Formula, Symmetry, System, Theory, Result, observed
Hf3Ta2Ga3H, P63/mcm, -, DFT-r2SCAN, ΔE_f -0.51 eV per atom, -
trigonal Zr2TaCN2, "P-3m1, #164", -, DFT-r2SCAN, V/N 11.8 Å^3/atom, -
orthorhombic PbIBr, "Pnma, #62", -, r²SCAN+rVV10, hole effective mass in the heaviest direction 2.03 m_e; splitting between the top two valence bands at the VBM 0.00 eV; smallest splitting between the lowest and next conduction bands near the conduction band minimum 0.00 eV; minimum energy spacing between the highest and second-highest valence bands near the band edge 0.00 eV; average effective mass of the heavier carrier 1.57 m_e; ratio of the larger to the smaller of the average electron and hole effective masses 2.31, -
perovskite KMgF3, -, -, DFT-r2SCAN, optical dielectric constant 2.03; lowest optical phonon frequency at Γ 159 1/cm; highest zone-centre vibrational frequency including the LO shift 567 1/cm, "electronic permittivity 1.85 (single crystal, infrared reflectivity at room temperature)"
tetragonal BaRhInSn2, "I4mm, #107", -, DFT-r2SCAN, ⟨σ_abs⟩/V over the 700–1350 nm band for a small sphere in H₂O 5.3 μm² per μm³; ⟨σ_abs⟩/V over the 400–700 nm band for a small sphere in H₂O 20.7 μm² per μm³, -
tetragonal MnAl2, "I4/mmm, #139", nonmagnetic calculation, DFT-r2SCAN, V/N 12.9 Å^3/atom, -
hexagonal Tl3OCl, "P63/mmc, #194", -, HSE06 with spin-orbit coupling, difference between the minimum direct gap and the fundamental gap (HSE06+SOC) 0.00 eV, -
ScBeSi, P-6m2, -, DFT-PBE, volumetric mass density 3.01 g/cm^3; ΔE vs. competing phases -26 meV atom⁻¹; E_coh 4.74 eV per atom; D(E_F) 0.40 per eV per atom, -
hexagonal LiI, "P63/mmc, #194", temperature: 300, "self-consistent phonons (a learned potential corrected by PBEsol, on DFT's structure as the potential relaxed it when warm)", "lowest static phonon frequency in the superlattice at 300 K (SCPH, PBEsol-corrected potential) 17 1/cm; static frequency ω of the lowest-lying unit-cell-doubling phonon at T = 300 K by SCPH on a PBEsol-corrected potential 17 1/cm; static frequency of the lowest zone-center optical phonon at 300 K (SCPH, PBEsol-corrected potential) 30 1/cm; anharmonicity metric σ_A (SCPH, T = 300 K, relaxed with an MLFF corrected to the PBEsol level) 0.45; V_atom (300 K, SCPH, PBEsol-corrected machine-learned force field) 26.81 Å^3/atom; lattice vibrational contribution to the free energy at 300 K within SCPH on a PBEsol-corrected potential -46.6 meV atom⁻¹", LiI (Fm-3m): volume 27.00 Å³/atom (diffraction)
perovskite-type ScRh3B, -, -, DFT-r2SCAN, r2SCAN resistivity of a square wire of width 8 nm at 300 K 45.0 micro-ohm cm, -
trigonal MgAgAlSb2, "P3m1, #156", -, DFT-r2SCAN, V/N 24.7 Å^3/atom, -
cubic Ca2Y2Sb3, "I213, #199", -, "a learned potential, Reuss's bound at 300 K, on a structure that the potential relaxed and DFT didn't", Reuss bulk modulus at 300 K from a machine-learning interatomic potential 56.4 GPa, -
orthorhombic BaGa2Se4, "Cccm, #66", -, r²SCAN+rVV10, V/N 28.6 Å^3/atom, -
tetragonal KNb3O7, "I-4m2, #119", "wavelength: 633, thickness: 200", DFT-PBEsol, polarised reflectance contrast ΔR at 633 nm 57 points, -
SrWO4, P6222, -, DFT-r2SCAN, calculated E_gap 5.29 eV, -
Zr2SnC MAX phase, P63/mmc, -, DFT-r2SCAN, volumetric mass density 7.20 g/cm^3; D(E_F) 0.37 per eV per atom, density 7.2 g/cm³ (theoretical density from lattice parameters)